Crystal & Space group & Functional & V/N [Å3/atom] & expt. \\
\hline
chalcopyrite SnZnAs$_2$ & No. 122 & MACE-MPA-0 (machine-learned potential) & 26.2 & volume = 25.04 Å³/atom (diffraction) \\